orthorhombic Sr<sub>2</sub>InCrO<sub>5</sub> (Ima2) was studied in r2SCAN, where its largest on-site spin moment equals 2.800 μ_B. rhombohedral Li<sub>2</sub>NbTaO<sub>6</sub> (R-3) was studied in PET-OMat-S (machine-learned potential), where its volume per atom equals 11 Å³ per atom. InGaNAs (R3m) was studied in LDA (remark: doubtful: it includes the strain energy of another functional's geometry), where its E<sub>form</sub> equals -0.2 eV per atom. Within PET-OMAD-S (machine-learned potential), trigonal HfTi<sub>2</sub>N<sub>3</sub> (P-3m1) is found to have a single-crystal elastic constant C44 of 193.3 GPa, a Poisson's ratio ν<sub>H</sub> in the Hill approximation of 0.247, a longitudinal sound velocity v<sub>l</sub> (polycrystalline) of 7.262 km s⁻¹, a transverse wave speed c<sub>T</sub> in a polycrystalline solid of 4.210 km s⁻¹ and an elastic Debye temperature θ<sub>D</sub> of 645.1 K. Within PBEsol, cubic MgIn<sub>2</sub>S<sub>4</sub> (Fd-3m) is found to have a ρ of 4.079 g/cm3, a mean NN distance of 2.507 Å, a length of lattice vector a of 10.76 Å and an average In-site bond length (6 nearest neighbors) of 2.614 Å. Measurements on it find a density of 4.132 g/cm³ (spinel, X-ray density) and a = 10.687 Å (spinel). Within SevenNet-0+D3(BJ) (machine-learned potential), willemite-II Si3N4 (I-43d) is found to have a volume per atom of 10 Å³ per atom. When Si3N4 (P63/m) is measured, the volume is 10.42 Å³/atom (diffraction). Within r2SCAN, tetragonal Hf<sub>5</sub>CN<sub>4</sub> (I4/m) is found to have an E<sub>form</sub> of -1.9 eV per atom. tetragonal Ta<sub>3</sub>Nb<sub>4</sub>N<sub>7</sub> (I4mm) was studied in PET-OMat-S (machine-learned potential), where its K<sub>0</sub> equals 297 GPa.